Calculated properties

1. ordered BaCaSi$_{0.5}$Ge$_{0.5}$Se$_4$ in Pm, with the lattice vectors of Ba$_2$Ca$_2$SiGeS$_8$: evGW0@r2SCAN calculated energy band gap 3.0 eV
2. Ni$_2$AuIn in P4/mmm, with the lattice vectors of Pd$_2$AuIn: AM05 calculated energy band gap 0.0 eV
3. Hf$_2$VSi$_2$Ge in Cmmm: DFT-PBEsol calculated energy band gap 0.0 eV
4. Ag$_2$CdPbS$_2$Se$_2$ in Fmm2, sheared by +1.2% between the [100] and [010] axes: HSE12+SOC (remark: doubtful) calculated energy band gap 0.5 eV
5. TeSeO$_6$ in R$\bar{3}$, +2.4% uniaxial deformation along [0001], cell otherwise fixed: DFT (LDA) calculated energy band gap 0.9 eV
6. CsLaTe$_2$ in R3m, uniaxial strain ε = +1.2% along [11$\bar{2}$0]: PBEsol+D3(BJ) calculated energy band gap 1.5 eV
7. red copper oxide in Pn$\bar{3}$m, +3% biaxial (110) strain at constant perpendicular cell length: LAK calculated energy band gap 0.8 eV [lab value: unstrained Cu2O (Pn-3m): band gap = 2.17 eV (300 K, direct)]
8. 4H-carborundum: DFT-HSE06 calculated energy band gap 3.2 eV [lab value: band gap = 3.2 eV (4H, 300 K)]
9. InGaS$_2$Se in Cmc2$_1$: GW (G0W0 from r2SCAN) calculated energy band gap 2.6 eV
10. BaP3 in C2/m, +1% biaxial strain in the (100) plane: DFT-HSE06 calculated energy band gap 1.2 eV
11. KInTe$_2$ in I$\bar{4}$m2: DFT-HSE06 calculated energy band gap 1.3 eV
12. LaFe$_2$Si in R$\bar{3}$m: HISS calculated energy band gap 0.0 eV
13. ordered In$_{0.5}$Ga$_{0.5}$N in P3m1: WC calculated energy band gap 0.3 eV [lab value: In0.5Ga0.5N (alloy, wurtzite, P63mc): band gap = 1.75 eV (film, 295 K, optical absorption)]
14. ordered MgSe$_{0.5}$Te$_{0.5}$ in R3m, (0001) plane strained biaxially by -2.4%: DFT-PBEsol calculated energy band gap 1.5 eV
15. In$_3$GaAsBi$_3$ in R3m, with the lattice vectors of In$_3$GaAsSb$_3$: DFT-HSE06 calculated energy band gap 0.0 eV
16. ordered Hf$_{0.5}$Zr$_{0.5}$O$_2$ in P$\bar{4}$m2, sheared by +3% between the [001] and [110] axes: SCAN0 calculated energy band gap 7.1 eV
17. Mg5ZnO6 in P-4m2: mBEEF calculated energy band gap 3.1 eV
18. BiSbSeTe$_2$ in P2/m: rVV10 calculated energy band gap 0.0 eV
19. CdCo$_2$P$_2$ in I4/mmm, (100) plane strained biaxially by +0.75%: DFT-r2SCAN calculated energy band gap 0.0 eV
20. Pb2SeTe in C2/m: DFT-r2SCAN calculated energy band gap 0.9 eV [lab value: PbSe0.5Te0.5 (alloy, Fm-3m): band gap = 0.3 eV (300 K, optical gap)]
21. Ga$_2$AlBAs$_4$ in I$\bar{4}$2m, with the lattice vectors of Ga$_2$AlBP$_4$: DFT-HSE06 calculated energy band gap 1.4 eV
22. CaYSbS in R3m: DFT (LDA) calculated energy band gap 0.0 eV
23. ordered Cd$_{0.6}$Hg$_{0.4}$Se$_{0.6}$Te$_{0.4}$ in Cm: DFT-HSE06 calculated energy band gap 0.5 eV
24. LaCu$_2$BiO$_2$Se$_2$ in P4mm: DFT-HSE06 calculated energy band gap 1.0 eV
25. BaPdO3 in R-3: DD-r2SCANH calculated energy band gap 2.2 eV
26. Sc2HfIn3 in P4/mmm: TPSS calculated energy band gap 0.0 eV
27. Ni$_5$GeGa in P4/mmm: DFT-HSE06 calculated energy band gap 0.0 eV
28. lanthanum(II) bromide in R3m, +2.4% biaxial (0001) strain at constant perpendicular cell length: vdW-DF3-opt1 calculated energy band gap 0.0 eV
29. ordered AlP$_{0.4}$As$_{0.4}$Sb$_{0.2}$ in Imm2: DFT-HSE06 calculated energy band gap 1.3 eV
30. Pt$_2$Ge$_3$S$_2$Se$_3$ in R3m, at 0.5 gigapascals: DFT-HSE06 calculated energy band gap 0.0 eV
31. CSiGe$_2$ in Pmm2: DFT-HSE06 calculated energy band gap 0.0 eV
32. WRhO4 in Cmmm: MGGAC calculated energy band gap 0.0 eV